rVV10 gives C7H4Cl2O (P21) (at 4 GPa) a volume of 10 Å³/atom. In experiments on C7H4Cl2O (P21) at ambient pressure, the volume is 12.56 Å³/atom (120 K, diffraction). DFT-r2SCAN gives VNi2Si3 (Fmmm, #69) a ρ of 5.251 g/cm3, an average nearest-neighbor distance of 2.336 Å, a unit-cell parameter a of 7.550 Å, a b-axis length of 7.777 Å and a cell parameter along the c axis of 10.88 Å. rSCAN gives Mo2AsP (Pmm2) (remark: doubtful: it includes the strain energy of another functional's geometry) a formation energy of -0.5 eV/atom. EAM (force field) predicts that Zr2Ni2Cu (C2/c, #15) has a bulk elastic modulus of 133 GPa.